| crystal | symmetry | system | method | result | expt. |
|---|---|---|---|---|---|
| FS7Se8Si7Tc | P1 | - | r2SCAN+rVV10 | atomic volume 24.8 A^3/atom | - |
| Ba4Ge3O10 | C2 | - | DFT (r2SCAN) | net magnetic moment μ 0.00 μ_B/atom | - |
| MoO6Sc2 | P321 | - | DD-r2SCANH with spin-orbit coupling | calculated VBM–CBM gap 4.13 eV | - |
| Bi2OS2 | P4/nmm | - | r2SCAN+rVV10 | net magnetic moment μ 0.00 μ_B/atom | - |
| F32Ga6In8MoSi | C2/m | - | DFT (r2SCAN) | ΔHf -2.51 eV/atom | - |
| calcium chromate | I41/amd | - | DFT (r2SCAN) | atomic volume 13.6 A^3/atom | volume = 13.89 Å³/atom (diffraction) |
| VBO4 | I-4 | (100) surface | DFT (r2SCAN) | ΔE_ads(H2O) at the r²SCAN level -0.53 eV; ΔE_ads(NH3) at the r²SCAN level -1.19 eV; adsorption energy of H2O relative to that of NH3 at the r²SCAN level 0.66 eV | - |
| CuGaTe2 | Pna21 | - | r2SCAN+rVV10 | ΔHf -0.31 eV/atom | CuGaTe2 (I-42d): formation enthalpy = -168.2 kJ/mol |